In experiments on undoped MgSiN2 (wurtzite-type superstructure, orthorhombic, Pna21), the band gap is 5.6 eV (powder, X-ray absorption and emission spectroscopy).
Task: estimate the HSE06 hybrid DFT result for a substitutional selenium impurity at the nitrogen site (Se_N) (site 2 of 2) in orthorhombic MgSiN2 (space group #33) (dopant: Se, 3.12%).
Answer: calculated max. energy gap near E_F 2.955 eV, calculated energy gap between occupied and unoccupied states 1.829 eV, net spin magnetization integrated over the cell 1 μB and highest spin magnetic moment among all atomic sites 0.088 μB

Task: estimate the DFT (PBEsol) result for the (0 1 0) facet of HgSn5Se6 (space group #12) (t_film = 6.3 Å).
Answer: N(E) within ~0.2 eV of E_F 0.296 states/eV per atom

Q: What does HSE06 hybrid DFT give for the (1 1 0) facet of Mn2TaGe (space group #225) (t_film = 10.4 Å)?
A: The N(E) within ~0.2 eV of E_F is 0.281 states/eV per atom, the spin polarization near the Fermi level is -19.26 % and the highest spin magnetic moment among all atomic sites is 4.015 μB.

Q: What does DFT-LDA give for the (1 0 0) facet of InCu8 (space group #139) (t_film = 11.6 Å) (remark: doubtful: it includes the strain energy of another functional's geometry)?
A: The γ_surf is 2.20 J m-2.

Q: What does GAM give for Sn3P4 (space group #166)?
A: The N(E) within ~0.2 eV of E_F is 0.191 states/eV per atom.

Q: What does TASK give for the neutral niobium vacancy (V_Nb) (13-fold site) in Nb2Te (space group #129) (supercell of 24 atoms)?
A: The N(E) within ~0.4 eV of E_F is 0.520 states/eV per atom.

Task: estimate the r2SCAN+D3(BJ) result for In3Rh2Ti3 (space group #189).
Answer: N(E) within ~0.4 eV of E_F 0.583 states/eV per atom

Q: What does DFT (PBEsol) give for the (1 1 0) facet of Mo2Ta (space group #123) (t_film = 4.5 Å)?
A: The γ_surf is 3.06 J m-2.

Task: estimate the r2SCAN meta-GGA result for rubidium at the potassium position (site 1 of 2) in alpha-KTe (1 in 18).
Answer: unit-cell edge length a 9.596 Å, c-axis length 6.539 Å, mean dopant-site bond length (CN = 6) 3.637 Å and volume change per atom 0.632 %

Q: What does PBEsol+DMFT give for a substitutional indium impurity at the gallium site (In_Ga) (12-fold site) in Ga5RhLa (space group #123) (1/20 substitution)?
A: The largest persistent d-electron local moment in the paramagnet is 0.031 μB and the maximum instantaneous local moment of a d shell is 1.171 μB.

Q: What does r2SCAN meta-GGA give for the (10-10) facet of Ir3RuLa2 (space group #194) (t_film = 4.7 Å)?
A: The workfunction is 2.58 eV.

Task: estimate the DFT (PBEsol) result for the (0001) facet of Cu9NiPt2 (space group #164) (t_film = 18.8 Å).
Answer: N(E) within ~0.2 eV of E_F 0.490 states/eV per atom